- CdCaAsH [P6_3mc, No. 186], +1.5% uniaxial strain along [11-20]: GAM (remark: without LO-TO splitting) highest-frequency Γ mode without LO–TO splitting 1198 1/cm
- Al4PtPd [P4/mmm, No. 123]: WC calculated band gap Eg 0.00 eV
- Pb2HgI3Cl [Cm, No. 8]: r²SCAN hole conductivity effective mass (directional harmonic mean) 1.207 m_e, ω_max(Γ) of the simulation cell 147.2 1/cm
- Co2TiGe [Fm-3m, No. 225], +2% biaxial strain in the (110) plane: vdW-DF-cx magnetic moment 0.43 μ_B/atom [lab value: unstrained Co2TiGe (L2_1 Heusler, Fm-3m): saturation moment per atom = 0.485 μB (5 K, SQUID magnetometry)]
- C40 chromium disilicide: LDA (remark: without LO-TO splitting) highest-frequency Γ mode without LO–TO splitting 489 1/cm [lab value: highest zone-centre phonon = 456 cm⁻¹ (the highest Raman-active mode, at 295 K, by Raman spectroscopy, on a single crystal)]
- ScSbO4 [Cmmm, No. 65], -3% biaxial strain in the (010) plane: r2SCAN0 calculated band gap Eg 5.24 eV
- ZrSc2SrO6 [P-3m1, No. 164]: r²SCAN mass per unit volume 4.414 g cm⁻³, nearest-neighbor distance averaged over all atoms 2.081 Å, lattice parameter a 3.607 Å, unit cell dimension c 12.18 Å, mean bond length between the Zr site and its 8 nearest neighbours 2.241 Å
- B3PAsSb [Imm2, No. 44]: vdW-DF calculated band gap Eg 0.82 eV
- W3Nb2Mo [P4/mmm, No. 123]: r²SCAN lattice parameter a 3.200 Å, unit cell dimension c 9.646 Å, mass per unit volume 14.01 g cm⁻³, nearest-neighbor distance averaged over all atoms 2.764 Å, average distance from Mo to its 8 nearest neighbors 2.745 Å
- BiInO4 [P2/c, No. 13]: HSE06 (remark: doubtful: it includes the strain energy of another functional's geometry) formation energy -1.08 eV per atom
- HfLa2SrO6 [R-3, No. 148]: WC formation energy -3.49 eV per atom
- ZnIrScY [F-43m, No. 216]: PBEsol V/N 18.7 Å^3/atom
- Te2Se [R3m, No. 160], +2.4% biaxial strain in the (0001) plane: MN15 calculated minimum direct band gap 1.772 eV
- MoHfSi [Fmmm, No. 69]: LDA near-Fermi-level density of states (DOS, window half-width ≈ 0.2 eV) 0.734 states/eV per atom
- TiNiGa [P-62m]: r²SCAN formation energy -0.59 eV per atom
- cobalt distannide [Fm-3m, No. 225]: PBEsol V/N 19.1 Å^3/atom [lab value: CoSn2 (I4/mcm): volume = 18.42 Å³/atom (diffraction)]
- Al3Ta2Si [Fmmm, No. 69]: OFR2 formation energy 0.00 eV per atom
- Al8P4As3Sb [P3m1, No. 156], -2.25% uniaxial strain along [11-20], other dimensions held: PBEsol lowest zone-centre optic mode frequency (negative when imaginary) 32.00 1/cm
- Cu2NiTi [P4/nmm, No. 129]: LDA formation energy -0.20 eV per atom
- SnCd4S2Te3 [R3m]: HSE06 (remark: without LO-TO splitting) highest-frequency Γ mode without LO–TO splitting 256 1/cm
- TiTa2CN2 [P3m1]: HSE06 formation energy -0.99 eV per atom
- CdBiO2I [I4mm]: HSE06 optical reflectivity at a wavelength of 589 nm 17.50 %, n(589 nm) 2.439, extinction coefficient at 589 nm 0.000, n(193 nm) 2.328, extinction coefficient at 193 nm 1.266
- SrBaK2I6 [R3, No. 146]: TASK electron effective mass m* 1.74 m_e
- beta-silver tetraiodocadmate [I-42m, No. 121], +2.4% biaxial strain in the (100) plane: vdW-DF-cx (remark: without LO-TO splitting) highest-frequency Γ mode without LO–TO splitting 152 1/cm